crystal; symmetry; system; lab value; functional; remark; result
ScInS3; #11; uniaxial ε_[010] = +1.5%, ε_⊥ = 0; -; HSE06+D3; -; "calculated smallest valence-to-conduction band gap at the same k-point 2.908 eV; strain energy 1.886 meV/atom; uniaxial stress σ (positive in tension) 1.365 GPa"
Zn2Cd2SeTe3; #38; -; -; TASK; -; calculated smallest valence-to-conduction band gap at the same k-point 1.711 eV
ScGa2AlN4; Amm2; +1.5% uniaxial strain along [100]; -; GW (G0W0@r2SCAN); -; calculated smallest valence-to-conduction band gap at the same k-point 4.028 eV
MgBe2ZnS4; #111; biaxial ε_∥ = -1%, (001) plane; -; r2SCAN; -; calculated smallest valence-to-conduction band gap at the same k-point 3.597 eV
Tl3BiSe3; R3m; -; -; HSE06; -; calculated smallest valence-to-conduction band gap at the same k-point 1.143 eV
In2GaAl3P6; P31m; -; -; DSH; -; calculated smallest valence-to-conduction band gap at the same k-point 2.659 eV
Tl4Pt2S2TeSe; #8; constrained to the Cs4Pt2S2TeSe lattice; -; HSE06; doubtful; calculated smallest valence-to-conduction band gap at the same k-point 0.769 eV
Y2Ge2O7; #12; -; -; LDA; -; calculated smallest valence-to-conduction band gap at the same k-point 4.235 eV
In3AlP4; R3m; -; In3AlP4 (alloy, P63mc): band gap 2.05 eV (nanostructure, 300 K, cathodoluminescence); HSE06; -; calculated smallest valence-to-conduction band gap at the same k-point 1.825 eV
Sr2CdSb2; #36; -; -; HSE06; -; calculated smallest valence-to-conduction band gap at the same k-point 1.274 eV
BFCl2; #63; under 6 GPa pressure; -; r2SCAN+D3(BJ); -; calculated smallest valence-to-conduction band gap at the same k-point 5.269 eV
GaB2N2P; #119; constrained to the AlB2N2P lattice; -; HSE06; -; calculated smallest valence-to-conduction band gap at the same k-point 1.972 eV
Zn2SiGeSe6; R3; +1.5% uniaxial strain along [0001], other dimensions held; -; DD-r2SCANH; -; calculated smallest valence-to-conduction band gap at the same k-point 1.206 eV
SbNTe; #14; -; -; optB88-vdW; doubtful: the cell isn't fully relaxed; calculated smallest valence-to-conduction band gap at the same k-point 0.795 eV
CoBiS; #31; -; -; HSE12s; doubtful; calculated smallest valence-to-conduction band gap at the same k-point 0.675 eV
MgCuP; F-43m; -; -; HSE06; -; "calculated smallest valence-to-conduction band gap at the same k-point 1.842 eV; hole effective mass m_h* harmonically averaged over directions 0.271 m_e"
Al4Se3S3; Cm; +0.5% uniaxial strain along [001]; -; GW (G0W0@r2SCAN); -; calculated smallest valence-to-conduction band gap at the same k-point 2.809 eV
In2AlAsSb2; #119; biaxial ε_∥ = +4.5%, (001) plane; -; HSE06; -; calculated smallest valence-to-conduction band gap at the same k-point 0.252 eV
LiBa2AgP2; #187; -; -; HSE06; -; "calculated smallest valence-to-conduction band gap at the same k-point 1.379 eV; hole effective mass m_h* harmonically averaged over directions 0.203 m_e"
MgZnO2; #31; -; MgZnO2 (alloy, P63mc): band gap 4.5 eV (film); PBEsol; -; calculated smallest valence-to-conduction band gap at the same k-point 1.733 eV
SrLaNS; R3m; -; -; PBEsol; -; calculated smallest valence-to-conduction band gap at the same k-point 1.527 eV
Cd2ZnSe3; #156; -; Cd2ZnSe3 (alloy, P63mc): band gap 1.99 eV (295 K, photoluminescence); HISS+SOC; -; calculated smallest valence-to-conduction band gap at the same k-point 1.836 eV
Cd4ZnS4Se; #160; biaxial ε_∥ = +2.4%, (0001) plane; -; HSE06; -; calculated smallest valence-to-conduction band gap at the same k-point 1.980 eV
Sr5MgS6; C2/m; +1.2% uniaxial strain along [010]; -; HSE06; -; "calculated smallest valence-to-conduction band gap at the same k-point 4.003 eV; strain energy 0.898 meV/atom; uniaxial stress σ (positive in tension) 0.925 GPa"